Computed values

When Au2O5N (C2/m) is calculated with r²SCAN+rVV10, the volume is 15.5 Å³ per atom.
Experiment gives Zn4CsP3 (P4/mmm) a volume of 21.56 Å³/atom (200 K, diffraction). When Zn4CsP3 (P4/mmm) is calculated with HSEsol, the volume is 20.9 Å³ per atom.
We ran r²SCAN on TaVN (P3m1) and found that its volume is 12.0 Å³ per atom.
We ran rev-vdW-DF2 on OsNCl3 (P42nm) and found that its volume is 21.6 Å³ per atom.
We ran GGA-PBE on ThCr2Si2-type Ir2LuSi2 and found that its volume is 16.3 Å³ per atom.
We ran r²SCAN on PtMn3C (Pm-3m) and found that its volume is 12.7 Å³ per atom.
When Rh7Hf4Si6 (Im-3m) is calculated with r²SCAN, the volume is 15.0 Å³ per atom.
When Na2Te2 (disodium ditelluride) (P63/mmc) is calculated with r²SCAN+rVV10, the volume is 31.3 Å³ per atom.
When K2O2 (Cmce) is measured, the volume is 19.10 Å³/atom (diffraction). When K2O2 (dipotassium peroxide) (P63/mmc) is calculated with GGA-PBE, the volume is 18.9 Å³ per atom.
We ran r²SCAN+rVV10 on Ca2Li6N (P4/mmm) and found that its volume is 21.9 Å³ per atom.
We ran r²SCAN on Bi3NiMn3 (R3m) and found that its volume is 22.0 Å³ per atom.
When ScKO2 (Fd-3m) is calculated with r²SCAN, the volume is 13.4 Å³ per atom.
We ran r²SCAN on Ta2Ir (P63/mmc) and found that its volume is 16.9 Å³ per atom.
We ran r²SCAN+rVV10 on YLi2RbSb2 (P-3m1) and found that its volume is 28.3 Å³ per atom.
We ran r²SCAN+rVV10 on NiSe3I2 (P-1) and found that its volume is 29.2 Å³ per atom.
We ran r²SCAN on Nb2YLaO8 (I-4) and found that its volume is 13.2 Å³ per atom.
When half-Heusler HfCoBi (F-43m) is calculated with r²SCAN, the volume is 19.4 Å³ per atom.
When NbFeCa2O6 (R3) is calculated with r²SCAN+U, the volume is 12.6 Å³ per atom.
When IrTeI (P63mc) is calculated with r²SCAN+rVV10, the volume is 28.0 Å³ per atom.
In the lab, CuBiS2 (Pnma) shows a volume of 21.81 Å³/atom (diffraction). When emplectite (CuBiS2) is calculated with r²SCAN, the volume is 22.0 Å³ per atom.
We ran r²SCAN+rVV10 on V4Cu2O11 (C2/m) and found that its volume is 10.8 Å³ per atom.
When VTi2H6 (I4/mmm) is calculated with GGA-PBE, the volume is 6.9 Å³ per atom.
We ran r²SCAN on HgCa2Si (Fm-3m) and found that its volume is 24.9 Å³ per atom.
As measured, CsGeI3 (R3m) has a volume of 42.79 Å³/atom (293 K, diffraction). When rhombohedral perovskite caesium germanium iodide is calculated with GGA-PBE, the volume is 45.8 Å³ per atom.
When Li4GeO4 (Cmcm) is measured, the volume is 9.60 Å³/atom (diffraction). When Li4GeO4 (P-1) is calculated with r²SCAN, the volume is 9.8 Å³ per atom.
We ran r²SCAN+rVV10 on MnCoPN3 (Cc) and found that its volume is 10.5 Å³ per atom.
We ran r²SCAN+rVV10 on VBO4 (I-4) and found that its volume is 13.3 Å³ per atom.
We ran r²SCAN+rVV10 on Mn(OH)3 (P63) and found that its volume is 7.3 Å³ per atom.
We ran r²SCAN+rVV10 on LiKCs2Br4 (I-42m) and found that its volume is 35.1 Å³ per atom.
When Ba4Bi2Te (I-42d) (no spin) is calculated with r²SCAN, the volume is 42.9 Å³ per atom.
We ran PBE0 on BeHgRb2F6 (Fm-3m) and found that its volume is 14.0 Å³ per atom.
We ran GGA-PBE on BiBaCs (P4/nmm) and found that its volume is 56.5 Å³ per atom.